First-principles data

TaMoGeSi₃ in Amm2, orthorhombic, (001)-plane biaxial strain: -1.5%; GGA-PBEsol; lattice parameter a: 4.534 Å; b-axis lattice constant: 4.537 Å; unit-cell parameter c: 8.109 Å; crystal density: 8.637 g/cm^3; average nearest-neighbor distance: 2.629 Å; shortest bond length from Mo to its first coordination sphere: 2.630 Å
AgNiSn₂ in P3̄m1, trigonal; PW91; density of states within about 0.2 eV of the Fermi energy: 0.451 states/eV per atom; mean Fermi speed: 7.474 10⁵ m/s
BaMgTe₂O₇ in Ama2, orthorhombic, ε = +3% along [100], all other strain components zero; GGA-PBEsol; electron effective mass m*: 1.14 m_e
rutile tin(IV) oxide in P4₂/mnm, tetragonal, +0.75% uniaxial deformation along [100]; HSE; theoretical minimum direct energy gap: 2.824 eV [experiment: SnO2 (P42/mnm): band gap 3.6 eV (n-type)]
Fe₄Ni in R3̄m, rhombohedral; GGA-PBE; crystal density: 8.050 g/cm^3; average nearest-neighbor distance: 2.457 Å; lattice parameter a: 4.039 Å; unit-cell parameter c: 12.36 Å; mean Ni-site bond distance (CN = 8): 2.478 Å
PdSi2 in P63/mmc; TPSS; density of states within about 0.2 eV of the Fermi energy: 0.435 states/eV per atom
YGa3N4 in Pmmm, on the lattice of YIn3N4; RPBE (remark: doubtful); density of states within about 0.2 eV of the Fermi energy: 0.137 states/eV per atom
β-quartz germanium(IV) oxide in P6₂22, hexagonal; GGA-PBE; crystal density: 3.435 g/cm^3; average nearest-neighbor distance: 1.753 Å; lattice parameter a: 5.428 Å; unit-cell parameter c: 5.947 Å; mean Ge-site bond distance (CN = 4): 1.753 Å [experiment: GeO2 (phase not stated): density 4.28 g/cm³]
SnSi₃C₂Ge₂ in Pmm2, orthorhombic, (001)-plane biaxial strain: +1.6%; MACE-MPA-0 (machine-learned potential) (remark: doubtful: it relaxed to a cell whose proportions differ from the given one's by over 8%); atomic volume: 16.9 A^3/atom
HgZn₂S₂Se in P3m1, trigonal; HSEsol; theoretical electronic band gap: 0.43 eV
ZrNiSi2 in Pmn21, +1.6% biaxial strain in the (001) plane; GGA-PBE; theoretical electronic band gap: 0.00 eV
WGeNi in Amm2, orthorhombic, lattice fixed to that of WGeSi; GGA-PBE; density of states within about 0.4 eV of the Fermi energy: 0.963 states/eV per atom
L12 AuCu₃; EAM (force field); G_VRH: 24.35 GPa; Hill-averaged Young's modulus: 67.80 GPa; elastic modulus C11: 116.3 GPa; elastic modulus C12: 98.69 GPa; elastic modulus C44: 46.64 GPa [experiment: C11 190.7 GPa (single crystal), C12 138.3 GPa (fcc, single crystal, ordered), C44 66.3 GPa (single crystal); AuCu3 (fcc, Fm-3m): Young's modulus 114.74 GPa (polycrystal)]
AlB₃As₄ in P4̄3m, cubic; DFT-LDA; atomic volume: 15.6 A^3/atom
CuZr in Pm-3m, +1% uniaxial strain along [110]; PBE+rVV10L; theoretical electronic band gap: 0.00 eV
barium yttrium niobate in Fm3̄m, cubic; GGA-PBEsol (remark: without LO-TO splitting); highest phonon wavenumber at q = 0 (without LO–TO splitting): 805 cm^-1 [experiment: highest zone-centre phonon 806 cm⁻¹ (powder, Raman)]
potassium lutetium sulfide in R3̄m, rhombohedral, under 2 GPa pressure; GGA-PBE; lowest zone-center optical phonon frequency (negative if imaginary): 103.0 cm^-1
Mo₃AlC₂ in P6₃/mmc, hexagonal, (0001)-plane biaxial strain: +2.4%; DFT-LDA; density of states within about 0.4 eV of the Fermi energy: 0.699 states/eV per atom; strain-induced change in total energy: 16.03 meV atom⁻¹; mean in-plane normal stress in the tension-positive convention: 8.611 GPa
In₃Se₂S, 2D form; GGA-PBEsol (remark: doubtful); ionization potential (IP): 6.19 eV
orthorhombic silicon(IV) sulfide; GW (G0W0 from LDA); theoretical minimum direct energy gap: 4.694 eV
Li4MnF8 in P2; PBE+U; lattice parameter a: 5.131 Å; b-axis lattice constant: 6.036 Å; unit-cell parameter c: 5.194 Å; interaxial angle β in the conventional cell: 110.7 °
InAl7P8 in R3m; PBE+D3; atomic volume: 21.4 A^3/atom
MnSnTa₂O₈ in C2/m, monoclinic, without spin polarization; LDA+U (remark: doubtful: it includes the strain energy of another functional's geometry); energy relative to the FM-initialized state: 3943 meV per Mn atom
GdPt₄In in F4̄3m, cubic; PBEsol+U; density of states within about 0.2 eV of the Fermi energy: 0.550 states/eV per atom; spin polarization ratio near the Fermi energy: 6.57 %; largest on-site spin moment: 6.893 μ_B